Ag1 Mg1 Zn2 (space group I$\bar{4}$m2, no. 119), (100) face, 4.1 Å film by hybrid DFT (HSE06) → calculated band gap 0.00 eV
In6 Pd4 Sr1 (space group I$\bar{4}$2m, no. 121), (001) face, 10.0 Å film by DFT (PBEsol) → calculated band gap 0.00 eV
IrPt3Sb8 (space group R-3), (0001) surface, 11.2 Å film by DFT-LDA → calculated band gap 0.00 eV
Ru5 Sc4 W1 (space group P4/mmm, no. 123), (110) face, 4.4 Å film by DFT (PBEsol) → calculated band gap 0.00 eV
Hf1 N5 Ti4 (space group I4/mmm, no. 139) by hybrid DFT (HSE06) → calculated band gap 0.00 eV
F6 Li1 Pd1 Rb1 (space group P312, no. 149), (11$\bar{2}$0) face, 5.2 Å film by DFT (r2SCAN) → calculated band gap 1.38 eV
Cd1 Rb1 Se2 Tl1 (space group C2/m, no. 12), (010) face, 8.8 Å film by DFT (r2SCAN) → calculated band gap 2.21 eV
Bi1 Sb1 Sr1 Zn1 (space group I4/mmm, no. 139), (100) face, 9.0 Å film by DFT (PBEsol) → calculated band gap 0.00 eV
Fe1 Ir2 Rh1 (space group I$\bar{4}$m2, no. 119), (100) face, 5.6 Å film by DFT (PBEsol) → calculated band gap 0.00 eV
YBiO2Se (space group Cmcm) by hybrid DFT (HSE06) → calculated band gap 2.27 eV
PtBi2 (space group Pnnm), (001) surface, 10.4 Å film by hybrid DFT (HSE06) → calculated band gap 0.00 eV; vs lab value: bulk PtBi2 (Pa-3): band gap 0 eV (a metal, no gap)
NpPd2Ge2 (space group I4/mmm), (100) surface, 8.2 Å film by hybrid DFT (HSE06) → calculated band gap 0.00 eV